DFT results

compound; symmetry; system; measured; theory; remark; result
W2Mo9; C2/m; (100) surface, 9.6 Å film; -; r²SCAN; -; density of states within about 0.2 eV of the Fermi level 0.767 states/eV per atom
Ba₃Ru₂ZnO₉; P3̄m1, trigonal; neutral O vacancy defect (next to 2 Ru), 30-atom supercell, elemental reference states; -; r²SCAN; -; defect formation energy 3.67 eV
BiSbSeTe₂; -; Br incorporated on the Te sublattice (next to 3 Bi) in a sheet, 7.14% Br substitution; -; r²SCAN; doubtful; "net spin moment of the cell 0.499 μB; largest spin moment on one atom 0.023 μB"
SnAs; P63/mmc; (10-10) surface, 13.7 Å film; -; r²SCAN; -; work function 4.92 eV
NiCuTe; P4/nmm; (001) surface, 5.8 Å film; -; r²SCAN; doubtful: the k-mesh, or the interpolation on it, may be too coarse; density of states within about 0.2 eV of the Fermi level 0.849 states/eV per atom
Mg2YSi2; P4/mmm; neutral Si-on-Mg antisite (site 2 of 2), 30-atom cell, from the pure elements; -; HSE06; doubtful: it includes the strain energy of another functional's geometry; defect formation energy 1.32 eV
Pd₁₂Ag₃Ge; P4/mmm, tetragonal; -; -; r²SCAN; -; density of states within about 0.4 eV of the Fermi level 0.848 states/eV per atom
CaZnPH; R3̄m, rhombohedral; -; -; HSE12; -; calculated smallest direct gap 3.334 eV
ordered Cd₀.₅Zn₀.₅Se₀.₅Te₀.₅; I2₁2₁2₁, orthorhombic; Bi incorporated on the Se sublattice (site 2 of 2), sublattice concentration 1/8; -; mBEEF; doubtful; "net spin moment of the cell 0.333 μB; largest spin moment on one atom 0.088 μB"
Ga2GeO5; Pnnm; -; -; HSE06; doubtful: it includes the strain energy of another functional's geometry; energy of formation -1.91 eV/atom
Ge₄C; R3̄m, rhombohedral; -; -; PET-MAD-S 1.6 (machine-learned potential); -; lowest optical phonon at the zone centre (negative if imaginary) 44.68 cm⁻¹
Cs₂PdH₄; P4₂/mnm, tetragonal; -; -; LDA; -; calculated smallest direct gap 2.882 eV
Mo2V2S5Te3; Cm; Se substituting for Te (site 3 of 3), 1 in 6; -; r2SCAN+D3(BJ); -; substitution energy -0.87 eV
Ta₅Sb₄; I4/m, tetragonal; -; volume = 20.62 Å³/atom (293 K, diffraction); PET-MAD-S 1.6 (machine-learned potential); -; volume 21.0 Å³/atom
VTe5; Cmcm; sheet, 2 layers; -; BEEF-vdW; doubtful; spin polarisation near the Fermi level 44.66 %
ordered Mg₀.₅Cd₀.₂₅Zn₀.₂₅Te; R3m, rhombohedral; -; -; PBEsol; -; "hole mass (harmonic mean over directions) 0.274 m_e; shear modulus (Hill average) 14.06 GPa; Young's modulus (Hill average) 37.75 GPa; elastic constant C11 61.71 GPa; elastic constant C12 29.42 GPa"
Pd₂P; Cmc2₁, orthorhombic; -; -; vdW-DF; -; density of states within about 0.4 eV of the Fermi level 0.341 states/eV per atom
Hf₄NbCN₄; Cm, monoclinic; neutral N vacancy defect (site 4 of 4), 30-atom supercell, elemental reference states; -; optB88-vdW; doubtful: it includes the strain energy of another functional's geometry; defect formation energy 4.05 eV
In₂SnS₅; P1, triclinic; -; -; DD-PBE0; -; "calculated widest gap near the Fermi level 2.995 eV; calculated gap between filled and empty levels 2.995 eV"
HfZrI2Br2Cl2; C2; -; -; r2SCAN+D3(BJ); -; energy of formation -1.71 eV/atom
Ag₂ClF₂(001) surface; Fddd, orthorhombic; 7.1 Å slab; -; SevenNet-l3i5 (machine-learned potential); -; surface energy 0.07 J/m2
Ag₃Al₇; C2/m, monoclinic; -; -; PBEsol; -; "density of states within about 0.2 eV of the Fermi level 0.319 states/eV per atom; shear modulus (Hill average) 32.11 GPa; Young's modulus (Hill average) 86.58 GPa; Poisson's ratio (Hill average) 0.348; longitudinal speed of sound in a polycrystal 5.136 km/s; transverse speed of sound in a polycrystal 2.478 km/s"
HfTa₄C₅; I4/m, tetragonal; -; Ta0.8Hf0.2C (alloy, Fm-3m): Young's modulus = 484 GPa (nanoindentation); PET-OMat-S (machine-learned potential); -; "shear modulus (Hill average) 183.9 GPa; Young's modulus (Hill average) 456.9 GPa; elastic constant C11 594.0 GPa; elastic constant C12 162.9 GPa; elastic constant C13 127.3 GPa; elastic constant C33 632.3 GPa"
Y₂Pt₂Bi; P4/mbm, tetragonal; -; -; LDA; doubtful; density of states within about 0.2 eV of the Fermi level 0.420 states/eV per atom
CoNi₄Cu₃; P1, triclinic; -; -; r²SCAN; -; net moment 0.54 μB/atom
Ni₄Ag₃In₃; P3̄m1, trigonal; Ga incorporated on the In sublattice (11-fold site), sublattice concentration 1/9; -; PBEsol; -; density of states within about 0.4 eV of the Fermi level 0.571 states/eV per atom
Fe6Ga; R-3m; -; -; PBEsol; -; "density of states within about 0.2 eV of the Fermi level 1.026 states/eV per atom; spin polarisation near the Fermi level 12.14 %; largest spin moment on one atom 2.283 μB"
Ti₃In; Fm3̄m, cubic; neutral Ti-on-In antisite defect, 32-atom supercell, Ti-rich conditions; -; r²SCAN; doubtful; defect formation energy -0.05 eV
NbAu(100) surface; Cmme, orthorhombic; 7.2 Å slab; -; PBEsol; -; surface energy 2.02 J/m2
BaCu₂O₂; I4₁/amd, tetragonal; Zn incorporated on the Cu sublattice, sublattice concentration 1/12; -; r²SCAN; -; "lattice constant a 5.771 Å; lattice constant c 10.01 Å; mean distance from the doped site to its 2 nearest neighbours 1.904 Å; change in volume per atom 1.159 %"
Ca2Mg2Ag5Au3In4; Cm; -; -; mBEEF; doubtful: it includes the strain energy of another functional's geometry; energy of mixing from CaMgAu4In2 and CaMgAg4In2 in the R-3m structure -6.966 meV/atom
Zr3Ti2Al3; C2; -; -; r²SCAN; -; "mean distance from Ti to its 12 nearest neighbours 2.967 Å; mean distance from Zr to its 12 nearest neighbours 2.995 Å"